Simulation summary

1. U4Te3O4 (I4/mmm), +4.5% uniaxial strain along [001]: PBEsol+U (remark: doubtful) calculated band gap 0.00 eV
2. Fe2ZrSb (P6_3/mmc): PBEsol+DMFT (remark: not the ground state) calculated band gap 0.00 eV
3. C10H6Cl2N2S2 (P-1), at 2 GPa: GW (G₀W₀@r2SCAN) calculated band gap 3.99 eV
4. Nb4P5 (I4/m): PBEsol+DMFT calculated band gap 0.00 eV
5. Ga3Ir3NbTa2 (Ama2): DFT-PBEsol calculated band gap 0.00 eV
6. VPbF6 (R-3m): hybrid DFT (HSE06) calculated band gap 3.05 eV
7. C14H18Br2At2N2 (P-1), +1.5% uniaxial strain along [100], other dimensions held: hybrid DFT (HSE06) calculated band gap 3.52 eV
8. 1T-titanium(IV) telluride (P-3m1): HSE03 calculated band gap 0.00 eV [experimental value: band gap = 0 eV (metallic, no gap)]
9. 4Hb-tantalum disulphide (P6_3/mmc), +1.5% biaxial strain in the (0001) plane, other dimensions held: vdW-DF3-opt1 calculated band gap 0.00 eV
10. TlHg2CsTe4 (I222): hybrid DFT (HSE06) calculated band gap 1.81 eV
11. CO2 (carbon dioxide) (P6_222): GW (G₀W₀@r2SCAN) calculated band gap 9.63 eV
12. Al2TiO5 (dialuminium titanium pentaoxide) (Pnnm), on the lattice of Al2SiO5: SCAN calculated band gap 4.41 eV
13. Mo2NbTa (Pmmm): optB88-vdW calculated band gap 0.00 eV
14. MnCdNi2 (I4/mmm): hybrid DFT (HSE06) calculated band gap 0.00 eV
15. Na2AuCoO4 (Pm), at 8 GPa: DD-r2SCANH calculated band gap 3.64 eV
16. Ta2HfS2Se4 (P3m1): r2SCAN+D3(BJ) calculated band gap 0.00 eV